First-principles data

Within r2SCAN, MnNiSi [No. 194] (6 GPa) is found to have a net magnetization of 1.06 μB/atom. Experimentally, MnNiSi (Pnma) at ambient pressure has a net moment of 0.873 μB/atom.
C16H24F4CuN2 [C2] was studied in TPSSh, where its net magnetization equals 0.02 μB/atom.